First-principles data

## AsCaFZn (space group #187), under 6 GPa
PBE0@PBE results
calculated direct band gap: 3.469 eV

## Al2SSe (space group #31)
GGA-PBE results
directionally averaged hole effective mass (harmonic mean): 0.997 m_e
G_Hill: 17.85 GPa
isotropic Young's modulus in the Voigt–Reuss–Hill (VRH) scheme: 45.57 GPa
VRH Poisson's ratio: 0.277
aggregate compressional wave velocity V_P: 4.629 km s⁻¹

## GeO4Si (space group #82), biaxially strained by +0.75% in the (110) plane
GGA-PBE results
calculated E_gap: 4.47 eV

## AlSb (space group #119)
PET-MAD-S 1.6 (machine-learned potential) results
mean atomic volume: 23.2 Å³ per atom
measured: AlSb (F-43m): volume = 28.86 Å³/atom (diffraction)

## Ge2Si (space group I-4m2)
LDA results
electron effective mass m*: 0.26 m_e

## Ba2Cu2PSb (space group #187), biaxially strained by +2% in the (0001) plane
GGA-PBEsol results
length of lattice vector a: 4.434 Å
c lattice constant: 9.178 Å
mass per unit volume: 5.892 g/cm³
mean nearest-neighbor separation: 2.824 Å
shortest center-to-vertex distance in the Cu coordination polyhedron: 2.560 Å
longest Cu–neighbour distance in the first coordination sphere: 2.560 Å

## W2PtAl5 (space group P4/mmm)
PET-OMat-S (machine-learned potential) results
G_Hill: 77.80 GPa
isotropic Young's modulus in the Voigt–Reuss–Hill (VRH) scheme: 199.9 GPa
C11: 238.4 GPa
C12: 147.7 GPa
C13: 82.22 GPa
C33: 293.5 GPa

## CrCuHfSe4 (space group #10)
GGA-PBEsol results
E_f: -0.74 eV per atom

## Fe2LaO6Pb (space group #155)
HSE06 results
calculated E_gap: 0.00 eV

## S3Se3Te2Ti4 (space group #6)
PBE+D3(BJ) results
remark: doubtful
density of states N(E) averaged over approximately E_F ± 0.4 eV: 0.605 states/eV per atom

## CHfNTi (space group #8)
PET-MAD-S 1.6 (machine-learned potential) results
E_f: -1.56 eV per atom

## GeSeSnTe (space group #25), biaxially strained by -0.75% in the (001) plane
LDA results
strain energy: 1.067 meV/atom
average in-plane normal stress (+ tensile, − compressive): -0.857 GPa